Computed values

## tetragonal Ti₄Rh₃(105) slab in I4/mmm, No. 139
r2SCAN results
electron work function: 3.85 eV

## orthorhombic YMoO₃ in Pnma, No. 62, pH: 7
a Pourbaix diagram (r2SCAN+U, with tabulated energies of ions and oxides) results
energy above the Pourbaix hull at pH = 7 and E = 1.23 V: 0.69 eV per atom
fraction of non-O, non-H atoms dissolved or released as gas at pH 7 and 1.23 V: 100 %
PBR based on oxygen-containing solid products (pH 7, 1.23 V): 0.0

## cubic Zr₈BN₇ in Fm3̄m, No. 225
r2SCAN results
E_f: -1.80 eV per atom

## hexagonal Y₄InN₃ in P6₃/mmc, No. 194
r2SCAN+rVV10 results
net spin moment: 0.00 μ_B/atom

## monoclinic PrAsO₃ in P2₁/c, No. 14
r2SCAN+rVV10 results
theoretical density: 6.05 g/cc
formation energy with respect to competing phases: -53 meV atom⁻¹

## lakargiite (calcium zirconium trioxide)
r2SCAN results
theoretical density: 4.62 g/cc
cohesion energy: 6.85 eV per atom
lab value: density = 4.621 g/cm³ (perovskite type, X-ray cell volume)

## monoclinic lutetium nickelate
r2SCAN+U results
volume per atom: 10.3 Å³/atom
lab value: volume = 10.31 Å³/atom (diffraction)

## Fe5Ni3 in P4/mmm
r2SCAN results
E_f: -0.05 eV per atom

## tetragonal Fe₅Ni₄(110) slab in I4/mmm, No. 139
r2SCAN results
electron work function: 4.55 eV

## cubic GdAlF₆ in Fm3̄m, No. 225
r2SCAN results
volume per atom: 16.3 Å³/atom

## triclinic MgPd₇₂Si₂₃ in P1, No. 1
r2SCAN results
E_f: -0.59 eV per atom

## orthorhombic Hg₄TeSe₃ in Pmn2₁, No. 31, neutral Hg vacancy defect, Hg-rich
r2SCAN+rVV10 results
formation energy E_f: 1.37 eV